Calculated properties

| Crystal | Symmetry | Case | Method | Remark | Result | experiment |
|---|---|---|---|---|---|---|
| TiAu4Zn3 | P4/mmm | - | PBEsol | - | volume 15.7 Å³/atom | - |
| Cr2Se3 | P-31c | +2% biaxial strain in the (0001) plane | PBEsol | - | magnetic moment 1.20 μ_B/atom | - |
| NpIr2Si2 | P4/nmm | +1.5% uniaxial strain parallel to [001] | PET-OMat-S (machine-learned potential) | not the ground state | volume 16.9 Å³/atom | - |
| Sc4ZrFe5 | P4/mmm | at p = 6 GPa | PBEsol+DMFT | - | largest long-lived d-shell local moment in the paramagnetic state 1.115 Bohr magnetons; max. d-shell μ_inst 1.987 Bohr magnetons; quasi-particle mass in units of the bare band mass 1.883 | - |
| Cs2KTiF6 | Fm-3m | - | rSCAN | doubtful: the cells may be in different spin or electronic states, so their differences needn't come from the stated change | electronic density of states near the Fermi level (within about 0.2 eV) 0.827 states/eV per atom | - |
| BaSr3Zr4O12 | P-42m | +0.5% biaxial strain in the (001) plane | rigid-ion Morse (force field) | - | elastic strain energy 0.720 meV per atom; mean biaxial stress (tension positive) 1.624 GPa | - |
| Sr4AuZn3 | Pmm2 | -3% biaxial strain parallel to (001), zero out-of-plane strain | PBEsol | - | electronic density of states near the Fermi level (within about 0.2 eV) 0.739 states/eV per atom; mean biaxial stress (tension positive) -2.424 GPa | - |
| ZrTa2Al4 | I4/mmm | - | rSCAN | - | reflectivity R(λ = 589 nm) 51.90 %; index of refraction at 589 nm 3.487; optical extinction coefficient at a wavelength of 589 nm 2.977; index of refraction at 193 nm 1.916; optical extinction coefficient at a wavelength of 193 nm 2.678 | - |
| Zr3CrSe6 | R-3 | - | LDA | - | magnetic moment 0.38 μ_B/atom | - |
| vacancy-ordered double perovskite Rb2PtCl6 | - | - | CHGNet 0.3.0 (machine-learned potential) | - | volume 29.2 Å³/atom | volume 26.82 Å³/atom (diffraction) |
| Rb3KCu2As2 | Pm | - | PET-MAD-S 1.6+D3(BJ) (machine-learned potential) | - | volume 29.3 Å³/atom | - |
| Sc3PtAu2 | P4/mmm | - | LDA | - | electronic density of states near the Fermi level (within about 0.2 eV) 0.736 states/eV per atom | - |